[GGA-PBE] Co13Ga6Al7 (R-3, no. 148): mean atomic volume = 12.2 A^3/atom
[MACE-MPA-0 (machine-learned potential)] AlGa3N3As (Cm, no. 8): mean atomic volume = 13.9 A^3/atom
[r²SCAN] B1 CrN (remark: not the ground state; doubtful): mean atomic volume = 9.2 A^3/atom [observed: volume 8.92 Å³/atom (diffraction)]
[PBE+D3(BJ)] Al4TeSeS2 (P3m1), +1.5% uniaxial strain along [1-100]: mean atomic volume = 24.4 A^3/atom
[PET-OMAD-S (machine-learned potential)] Sn2GeSi (R3m, no. 160): mean atomic volume = 27.7 A^3/atom
[MACE-MPA-0 (machine-learned potential)] BaMnPbAs (Imm2, no. 44): mean atomic volume = 29.2 A^3/atom
[GGA-PBE] LaAgSTe (P21/c): mean atomic volume = 25.7 A^3/atom
[PW91] LuYO3 (P3m1, no. 156): mean atomic volume = 13.3 A^3/atom
[PET-OMat-S (machine-learned potential)] Cd4HgS5 (R3m): mean atomic volume = 26.3 A^3/atom
[GGA-PBEsol] NiCu3 (R-3m): mean atomic volume = 11.0 A^3/atom
[SevenNet-l3i5 (machine-learned potential)] cubic LiNbO3: mean atomic volume = 12.7 A^3/atom [observed: LiNbO3 (R3c): volume 10.61 Å³/atom (293 K, diffraction)]
[GGA-PBEsol] Pb4Zn4S3Te5 (P3m1, no. 156): mean atomic volume = 31.0 A^3/atom
[DFT-LDA] Li2TaNbO6 (R3, no. 146), +2.4% uniaxial strain along [0001]: mean atomic volume = 10.3 A^3/atom
[GGA-PBEsol] TiMoS3 (P21/m, no. 11), -0.75% biaxial strain in the (001) plane: mean atomic volume = 16.0 A^3/atom
[r2SCAN+D4] Sb2O3 (P-3m1): mean atomic volume = 14.0 A^3/atom [observed: Sb2O3 (Fd-3m): volume 17.10 Å³/atom (diffraction)]
[SevenNet-l3i5 (machine-learned potential)] GeSb2Te4 (I-4m2): mean atomic volume = 32.4 A^3/atom